Calculated properties

HSE06 gives monoclinic barium gadolinium selenide BaGd2Se3 (C2/m) a V/N of 27.7 Å³/atom.
SevenNet-l3i5 (machine-learned potential) predicts that orthorhombic Ta2O5 (tantala) (Cmmm) has a V/N of 14.2 Å³/atom. Measurements on Ta2O5 (Pmmm) find a volume of 12.73 Å³/atom (diffraction).
PET-OMAD-S (machine-learned potential) predicts that tetragonal Mg3Lu4Ga intermetallic (P4/mmm) has a V/N of 23.5 Å³/atom.
PBEsol predicts that orthorhombic KCu2AsO4 (I222) has a V/N of 13.8 Å³/atom.
PBEsol gives orthorhombic Nb4Mn3Fe intermetallic (Pmmm) a V/N of 13.8 Å³/atom.
CHGNet 0.3.0 (machine-learned potential) predicts that monoclinic strontium lanthanum tungsten oxide Sr2LaWO6 (C2/m) has a V/N of 15.5 Å³/atom.
AM05 gives rhombohedral MgZnSSe (R3m) (+2% biaxial strain in the (10-10) plane) a V/N of 23.4 Å³/atom.
mBEEF gives Nb2Cu (P63/mmc) (at 5 GPa) a V/N of 15.2 Å³/atom.
PBEsol predicts that Fe2NiSn (P4/mmm) has a V/N of 13.0 Å³/atom.
PBEsol gives Mg2Zn2S3Te (R3m) a V/N of 23.1 Å³/atom.
HISS gives tetragonal Ti4MnPd3 intermetallic (P4/mmm) a V/N of 14.9 Å³/atom.
r²SCAN predicts that orthorhombic TaTiRu2 intermetallic (Pmma) (+0.5% biaxial strain in the (010) plane) has a V/N of 15.5 Å³/atom.
r2SCAN+rVV10 predicts that trigonal HfZrSe2Te2 (P-3m1) has a V/N of 28.3 Å³/atom.
HSE12 gives Dy2Si2O7 (C2/m) a V/N of 13.1 Å³/atom. Experimentally, Dy2Si2O7 (P-1) has a volume of 12.03 Å³/atom (293 K, diffraction).
SevenNet-l3i5 (machine-learned potential) gives Pb2ZrTaO6 (Fm-3m) a V/N of 14.3 Å³/atom.
MS0 gives chalcopyrite BeGeN2 a V/N of 9.1 Å³/atom.
r²SCAN gives monoclinic Mo2Ru7Co3 intermetallic (Pm) a V/N of 13.1 Å³/atom.
PBE predicts that rhombohedral Y16Ni4Zn3Al intermetallic (R3m) has a V/N of 24.8 Å³/atom.
rev-vdW-DF2 gives trigonal TiAs2O6F2 (P-3m1) a V/N of 14.2 Å³/atom.
MACE-MPA-0 (machine-learned potential) predicts that A15 trichromium silicide has a V/N of 11.4 Å³/atom. In the lab, it shows a volume of 11.81 Å³/atom (diffraction).
MACE-MPA-0 (machine-learned potential) gives rhombohedral Ga5Al2N5Sb2 (R3m) a V/N of 15.6 Å³/atom.
r2SCAN+D3(BJ) predicts that monoclinic Pd3TaTeSe7 (Pm) (-1.2% uniaxial strain along [001]) has a V/N of 21.7 Å³/atom.
PBEsol gives rhombohedral MgHg4S3Se2 (R3m) a V/N of 26.1 Å³/atom.
HSE06 gives MgHgZn2Te4 (Fmm2) a V/N of 31.7 Å³/atom.